Computed values

Compound  Space group  Case  measured  Theory  Remark  Result
NiWO4  P2/c, No. 13  -  -  GGA-PBEsol  -  mean electron effective mass 0.84 m_e
PtNi3S6  R32, No. 155  -  -  PET-OMat-S (machine-learned potential)  -  volume 15.7 Å³/atom
Sr2MgHg3  Cm  -  -  HSE  -  formation energy -0.45 eV/atom
CaCuSbTe3  P2_1/m, No. 11  -  -  r²SCAN  -  mean electron effective mass 0.24 m_e
ZnN6  C2  at 6 GPa  -  r²SCAN  -  median energy of the optical transitions 6.177 eV
Sr2LiAgIn4Pb2  Amm2, No. 38  -  -  r²SCAN  -  formation energy -0.42 eV/atom
LaRuPbSi  P2_1/m, No. 11  -  -  GGA-PBEsol  -  elastic Debye temperature 278.7 K
ZrV2Ti3Ge2Si  Amm2, No. 38  -  -  MACE-MPA-0 (machine-learned potential)  -  shear modulus (Hill average) 67.19 GPa; Young's modulus (Hill average) 174.5 GPa; Poisson's ratio (Hill average) 0.299; longitudinal speed of sound in a polycrystal 6.318 km/s; transverse speed of sound in a polycrystal 3.385 km/s; elastic Debye temperature 446.2 K
C7H3F2N  P2_1/m, No. 11  -  -  r²SCAN+D4  -  calculated smallest direct gap 3.689 eV
Cu2CdSiSe2Te2  Fmm2, No. 42  -0.75% biaxial strain in the (100) plane  -  rev-vdW-DF2  -  calculated smallest direct gap 0.232 eV
C16H12N8Se2  P-1, No. 2  at 1.5 GPa  -  SOGGA  doubtful  hole mass (harmonic mean over directions) 2.920 m_e
B1 YS  -  -  shear modulus 48.9 GPa (from the elastic constants, on a single crystal), Young's modulus 125.5 GPa (single crystal, isotropic average of ultrasonic single-crystal elastic constants), C11 250 GPa, C12 20 GPa  GGA-PBEsol  -  density of states within about 0.2 eV of the Fermi level 0.440 states/eV per atom; mean Fermi velocity 8.951 10⁵ m/s; shear modulus (Hill average) 47.32 GPa; Young's modulus (Hill average) 123.2 GPa; elastic constant C11 256.7 GPa; elastic constant C12 27.36 GPa
FeIrPt6  I4/mmm, No. 139  +1% biaxial strain in the (001) plane  -  PET-OMat-S (machine-learned potential)  -  volume 15.2 Å³/atom
FeIn4  Im-3m, No. 229  -  -  PET-OMat-S (machine-learned potential)  -  volume 23.3 Å³/atom
Ti2Rh  I4/mmm, No. 139  -  -  LDA  -  density of states within about 0.2 eV of the Fermi level 0.455 states/eV per atom; mean Fermi velocity 4.362 10⁵ m/s
Ta2MnPd9  I4/mmm, No. 139  I4/mmm order with 56% unlike pairs  -  PET-OMat-S (machine-learned potential)  -  formation energy -0.43 eV/atom
Kr  Fm-3m, No. 225  -  Kr (solid): band gap 11.6 eV (ionization to conduction band bottom)  DD-r²SCANH  -  calculated band gap 12.07 eV
Cs2CdF4  I4/mmm, No. 139  -  -  OFR2  doubtful: it includes the strain energy of another functional's geometry  formation energy -2.54 eV/atom
Ta3PtS4Te4  R3m, No. 160  -  -  MACE-MPA-0 (machine-learned potential)  -  shear modulus (Hill average) 15.55 GPa; Young's modulus (Hill average) 42.14 GPa; elastic constant C11 68.76 GPa; elastic constant C12 38.61 GPa; elastic constant C13 36.32 GPa; elastic constant C33 76.83 GPa
RhCo2Cu2Al  Imm2, No. 44  -  -  vdW-DF  doubtful: it includes the strain energy of another functional's geometry  formation energy -0.01 eV/atom
TaW2Ti4Cu2  C2/m  -  -  r²SCAN  -  volume 15.5 Å³/atom
MnCu2TeO6  R3, No. 146  -  -  GGA-PBEsol  -  volume 10.3 Å³/atom
Sn2Ge13Si  P3m1  +5.4% shear strain between [0001] and [11-20]  -  PET-OMAD-S (machine-learned potential)  -  energy relative to the unstrained cell 6.316 meV/atom; shear stress 1.535 GPa
InGaSSe  R3m  -0.8% biaxial strain in the (0001) plane  -  r²SCAN+D3(BJ)  -  energy relative to the unstrained cell 1.138 meV/atom; mean in-plane stress, positive in tension -0.908 GPa